First-principles data

Calculations on InGaAl2O6 in Cm (-3% uniaxial strain along [100], other dimensions held) with HSE06@PBE yield a calculated smallest direct gap of 4.709 eV.

Calculations on NbBiBa2O6 in Amm2, orthorhombic with DFT (r2SCAN) yield a calculated smallest direct gap of 0.998 eV. When NbBiBa2O6 (double perovskite, R-3) is measured, the smallest direct gap is 3.24 eV (film, UV-vis transmission and reflection).

Calculations on anatase TiO2 (-2.4% axial strain in the [001] direction) with DFT (LDA) yield a calculated smallest direct gap of 2.352 eV. Experimentally, unstrained TiO2 (anatase, I41/amd) has a smallest direct gap of 3.5 eV.

Calculations on NbBiCs4Br12 in R-3m, rhombohedral with HSE06@PBE yield a calculated smallest direct gap of 1.667 eV.

With DFT (PBE), we obtain for HfZrGe2O8 in I-4 (+1.6% biaxial strain in the (001) plane) a calculated smallest direct gap of 3.664 eV.

With AM05, we obtain for Ti2SnCaO6 in P4/mmm, tetragonal a calculated smallest direct gap of 1.756 eV.

With LAK, we obtain for HfSe2 in P63/mmc (remark: doubtful: the gap is so narrow that the bands may be crossed or inverted) a calculated smallest direct gap of 1.144 eV. Experimentally, HfSe2 (1T, P-3m1) has a smallest direct gap of 2.02 eV (reflectivity).

Calculations on MoBaS4 in I4_1/a, tetragonal (-1% axial strain in the [001] direction) with HSE06@PBE yield a calculated smallest direct gap of 2.118 eV.